First-principles data

| compound | symmetry | system | functional | remark | result | experiment |
|---|---|---|---|---|---|---|
| hcp Pd | P63/mmc | (0001) surface, 6.8 Å film | optB86b-vdW | - | electron work function 5.6 eV | Pd (Fm-3m): work function = 5.12 eV (given as chemical potential of solid metal) |
| Sn2Cu3Ag3 | Pmm2, no. 25 | neutral tin vacancy (V_Sn) (site 1 of 2), under -0.75% of biaxial strain in the (100) plane (on the ordered crystal's own axes), 32-atom cell | DFT (LDA) | - | D(E) averaged from about 0.4 eV below to about 0.4 eV above EF 0.283 states/eV per atom | - |
| Sn3TaSe8 | P2/m, no. 10 | neutral tantalum-on-tin antisite (Ta_Sn) (site 1 of 2), 24-atom cell, from the pure elements | vdW-DF2 | doubtful: it includes the strain energy of another functional's geometry | ΔEf -1.9 eV | - |
| Sn4Pd | Ccce, no. 68 | - | SCAN | - | D(E) averaged from about 0.4 eV below to about 0.4 eV above EF 0.364 states/eV per atom | - |
| orthorhombic magnesium silicon nitride | - | (010) surface, 16.2 Å film | PBE+D3(BJ) | - | computed smallest valence-to-conduction band gap at the same k-point 3.211 eV | MgSiN2 (Pna21): smallest direct gap = 6.35 eV (film, optical transmittance) |
| CdHfO3 (cadmium hafnate) | R3c, no. 161 | (11-20) surface, 11.0 Å film | r2SCANh | - | electron affinity (EA) 3.5 eV | - |
| GeSi2N4 | I-42d | O substituting for N, 1 in 16 | DFT-PBE | - | lattice parameter a 6.607 Å; length of lattice vector c 6.753 Å; average of the 3 shortest interatomic distances from the doping site 1.922 Å; atomic volume change ΔΩ/Ω0 1.784 % | - |
| Ni2Zr4N | Fd-3m, no. 227 | zirconium-site titanium (Ti_Zr) (6-fold site), 1 in 16 | DFT-PBEsol | - | D(E) averaged from about 0.4 eV below to about 0.4 eV above EF 0.988 states/eV per atom | - |
| 3R-tungsten disulfide | - | two-dimensional (2D) nanosheet, 2 layers | DFT (LDA) | - | energy of cleavage 0.2 J m-2 | - |
| Hg5S4Te | I-4m2, no. 119 | tellurium-site bismuth (Bi_Te), 1 in 5 | DFT-PBEsol | - | ΔE_sub 1.1 eV | - |
| PbSnS2 | P4/mmm, no. 123 | (110) surface, 8.7 Å film | DFT-PBEsol | - | ionisation energy 3.8 eV | - |
| SnTiSrBaO6 | Pmmm, no. 47 | - | DFT-PBE | - | volume 13 A^3/atom | - |
| MoSnSe4 | P21/m, no. 11 | - | PBE+D3(BJ) | - | lattice parameter a 6.290 Å; b-axis length 3.580 Å; length of lattice vector c 12.20 Å; crystal density 6.505 g/cm³; average nearest-neighbor distance ⟨dNN⟩ 2.615 Å; lattice angle β of the conventional cell 99.48 ° | - |
| ZrO2 (zirconia) | P42/nmc, no. 137 | neutral zirconium vacancy (V_Zr), 24-atom cell | DFT-PBE | - | net magnetic moment of the simulation cell (spin only) 4 Bohr magnetons; maximum atom-resolved spin moment 0.676 Bohr magnetons | - |
| HfZrO4 | P-421m | (001) surface, 12.9 Å film | DFT-PBE | - | computed smallest valence-to-conduction band gap at the same k-point 3.608 eV | - |
| CrLi2F6 | P42/mnm, no. 136 | (100) surface, 6.9 Å film | DFT-PBEsol | - | average nearest-neighbor distance ⟨dNN⟩ 1.793 Å; film thickness (nucleus to nucleus) 6.675 Å; shortest interatomic distance 1.706 Å | - |